Magnéli phase Ti6O11 by HSE06 => theoretical band gap 1.09 eV
Hf(Se2O5)(SeO4) [Cc] by HSE06 => theoretical band gap 5.43 eV
delta-Al(OH)3 by HSE06 => theoretical band gap 7.90 eV
FeNi4Cu3 [I4/mmm] by r2SCAN => theoretical band gap 0.00 eV
YAsS3 [Ama2] by HSE06 => theoretical band gap 2.33 eV
SrCuNb2O6F [I-4m2] by HSE06 => theoretical band gap 1.33 eV
BaMnF6 [R-3] by r2SCAN+U => theoretical band gap 3.91 eV
Cs2Li2PuTe4 [C2/m] by r2SCAN+rVV10 => theoretical band gap 0.44 eV
KSrIrO3 [C2/m] by HSE06 => theoretical band gap 0.00 eV
CuScS2 [P2/m] by HSE06 => theoretical band gap 1.66 eV [lab value: CuScS2 (P3m1): band gap = 1.8 eV (optical absorption)]
Sc6CSe3 [P2_1/c] by r2SCAN => theoretical band gap 0.00 eV
LaAmCl4 [C2/c] by HSE06 (remark: HSE06's gap comes out well under the semilocal one, so its electrons may have settled in another state) => theoretical band gap 0.00 eV
WO3 [Cmcm] by HSE06 => theoretical band gap 2.79 eV [lab value: WO3 (phase not stated): band gap = 2.8 eV (indirect, approximate)]
CH3KN2O [Pbca] by r2SCAN+rVV10 => theoretical band gap 5.03 eV
Ba2InNbO6 [Fm-3m] by GW (G₀W₀@r2SCAN) => theoretical band gap 5.47 eV
Y4PdAg2Al [R-3m] by r2SCAN => theoretical band gap 0.00 eV
Na2SbF6 [P4_2/mnm] by HSE06 => theoretical band gap 1.40 eV
C16H17N3O2 [P-1] by r2SCAN+rVV10 => theoretical band gap 4.06 eV
Ag2HgF4 [Imma] by HSE06 => theoretical band gap 1.81 eV
RaTe2 [I4/mcm] by HSE06 => theoretical band gap 1.24 eV
Co2FeGeO6 [R3] by HSE06 => theoretical band gap 2.96 eV
FrNd(SO4)2 [P-3] by r2SCAN (remark: 4f levels left out) => theoretical band gap 6.00 eV
RbK(NH2)2 [Pm] by HSE06 => theoretical band gap 3.49 eV
Ba2LaPaS6 [P2_1/c] by HSE06 => theoretical band gap 3.23 eV